When CdHg3Se4 (P-43m) (-1% biaxial strain in the (001) plane) is calculated with DFT (PBEsol) (remark: without LO-TO splitting), the maximum zone-center phonon frequency (no LO-TO splitting) is 181 cm-1.
We ran HSE06@PBE on PbIn₂O₄ (No. 40) (shear strain of +2.25% between the [001] and [010] directions) and found that its theoretical minimum direct band gap is 3.647 eV.
We ran rev-vdW-DF2 on Sn₂MgO₃ (No. 129) and found that its formation energy per atom is -1.79 eV/atom.
When LaAl2Ge2 (P-3m1) (-1.5% biaxial strain in the (0001) plane) is calculated with DFT (PBE), the lowest zone-center optical phonon frequency (negative if imaginary) is 95.65 cm-1.
When GaAlSb₂ (No. 31) is calculated with r2SCAN meta-GGA, the theoretical minimum direct band gap is 1.098 eV.
We ran DFT (PBEsol) on CaCu2Ge2 (I4/mmm) (on the lattice of CaCu2Si2) and found that its c-axis resistivity–mean free path product is 9.059 10⁻¹⁶ Ω m².
When Sr₂RuSnO₆ (No. 87) (under uniaxial strain of +2.4% in the [100] direction) is calculated with DFT (PBE) (remark: not the ground state), the DOS within ~0.2 eV of EF is 0.349 states/eV per atom, the spin polarisation in the vicinity of the Fermi level is -99.45 %, the maximum atom-resolved spin moment is 1.419 Bohr magnetons, the strain energy is 3.043 meV/atom and the tension-positive uniaxial stress is 3.648 GPa.
When InGaNAs (No. 156) is calculated with DFT (PBE), the volumetric mass density is 5.747 g/cm3, the average nearest-neighbor distance is 2.268 Å, the unit-cell parameter a is 3.755 Å, the unit cell dimension c is 12.94 Å and the ⟨d⟩ from the N site to its 4 NNs is 2.177 Å.
When CoPt2RuSi4 (Pm) (at 6 GPa) is calculated with DFT-LDA, the magnetic moment per atom is 0.00 Bohr magnetons per atom.
When MgCdS₂ (No. 156) is calculated with HSE06@PBE, the theoretical minimum direct band gap is 2.798 eV.
When PbSi₅C₃Ge₃ (No. 156) is calculated with PET-OMAD-S (machine-learned potential), the stiffness matrix element C44 is 45.28 GPa.
When kyanite (Al2SiO5) (P-1) is calculated with r2SCAN meta-GGA (remark: doubtful: it includes the strain energy of another functional's geometry), the formation energy per atom is -3.25 eV/atom. In the lab, it shows a formation enthalpy of -2590 kJ/mol (298.15 K, solution calorimetry and heat capacities).